{"formula": "ordered Si0.5Ge0.5", "sg": "Pnnm", "lab value": "Si0.5Ge0.5 (alloy, amorphous): optical gap 1.45 eV (film, hydrogenated a-Si,Ge:H, about 50 at.% Ge, glow discharge, Tauc plot)", "xc": "HSE06", "calculated E_gap [eV]": 0.95}
{"formula": "SrAsPN4", "sg": "Cc", "case": "fixed CaAsPN4 cell", "xc": "HSE06", "calculated E_gap [eV]": 4.74}
{"formula": "K3La3S3Te2Se", "sg": "Cm", "xc": "HSE06", "calculated E_gap [eV]": 2.67}
{"formula": "Li2AgAuZrS4", "sg": "I222", "xc": "TM", "calculated E_gap [eV]": 1.52}
{"formula": "Ag2Tl", "sg": "Cm", "xc": "PBEsol", "calculated E_gap [eV]": 0.00}
{"formula": "coesite (silicon dioxide)", "sg": "C2/c", "case": "(010) biaxial strain, ε = +0.5%", "lab value": "unstrained SiO2 (phase not stated): band gap 9.0 eV (indirect)", "xc": "B3LYP", "calculated E_gap [eV]": 8.00}
{"formula": "Cs2SeSO5", "sg": "P1", "xc": "r2SCAN", "calculated E_gap [eV]": 4.09}
{"formula": "AgCuAl2Te4", "sg": "I-4", "xc": "HSE06", "calculated E_gap [eV]": 2.06}
{"formula": "ordered Hg0.25Zn0.75S", "sg": "Cm", "xc": "HSE06", "calculated E_gap [eV]": 2.24}
{"formula": "Sn3GeSi10", "sg": "R3m", "xc": "LDA", "remark": "doubtful: the gap is so narrow that the bands may be crossed or inverted", "calculated E_gap [eV]": 0.02}
{"formula": "CuAu-ordered copper aluminum sulfide", "case": "under an applied pressure of 6 GPa", "lab value": "CuAlS2 (chalcopyrite, I-42d) at ambient pressure: band gap 3.5 eV (direct)", "xc": "PBEsol", "calculated E_gap [eV]": 1.69}
{"formula": "wurtzite ZnTe", "sg": "P63mc", "case": "+2.4% biaxial strain in the (10-10) plane, other dimensions held", "lab value": "ZnTe (P63mc): band gap 2.3 eV (nanostructure, micro-photoluminescence of single nanowires at room temperature)", "xc": "DD-r²SCANH", "calculated E_gap [eV]": 2.23}
{"formula": "Mn4Pd3Fe", "sg": "P4/mmm", "xc": "LDA", "calculated E_gap [eV]": 0.00}
{"formula": "InS (indium monosulfide)", "sg": "P-6m2", "case": "fixed InSe cell", "lab value": "unstrained InS (β, orthorhombic, Pnnm): band gap 2.07 eV (indirect)", "xc": "MGGAC", "calculated E_gap [eV]": 1.50}
{"formula": "Tl3BO3 (thallium(I) orthoborate)", "sg": "P63/m", "xc": "r2SCAN", "calculated E_gap [eV]": 1.65}
{"formula": "NbCuNi6", "sg": "Cmmm", "case": "under an applied pressure of 4 GPa", "xc": "r2SCAN", "calculated E_gap [eV]": 0.00}
{"formula": "Rb2SnH6", "sg": "P-3m1", "xc": "HSE06", "calculated E_gap [eV]": 2.11}
{"formula": "SrMgO2", "sg": "P4/nmm", "xc": "evGW0@r²SCAN", "calculated E_gap [eV]": 5.53}
{"formula": "BN", "sg": "F-43m", "lab value": "band gap 6.4 eV (cubic)", "xc": "HSE06", "calculated E_gap [eV]": 5.90}
{"formula": "palmierite-type Ba3P2O8", "xc": "PBEsol", "calculated E_gap [eV]": 5.33}
{"formula": "MgAs2O6", "sg": "P-31m", "xc": "rMGGAC", "calculated E_gap [eV]": 4.59}
{"formula": "YTiCu2", "sg": "P4/mmm", "case": "fixed YTiRu2 cell", "xc": "HSE06", "calculated E_gap [eV]": 0.00}
{"formula": "CaTl2SiSe4", "sg": "I-42m", "xc": "BEEF-vdW", "calculated E_gap [eV]": 1.14}
{"formula": "InAl2NAs2", "sg": "P3m1", "case": "(0001) biaxial strain, ε = -1.5%", "xc": "vdW-DF3-opt2", "calculated E_gap [eV]": 0.00}